rock-salt GaN (space group Fm-3m); vdW-DF2; polycrystalline longitudinal sound velocity 6.631 km/s; v$_{t}$ (polycrystal) 4.090 km/s; Θ$_{D}$ (elastic) 608.4 K; vs measured: GaN (P63mc): transverse speed of sound = 4.444 km/s (single crystal, average of measured single-crystal elastic constants), Debye temperature = 653 K (single crystal, from elastic constants, average of measured single-crystal elastic constants); GaN (wurtzite, P63mc): longitudinal speed of sound = 8 km/s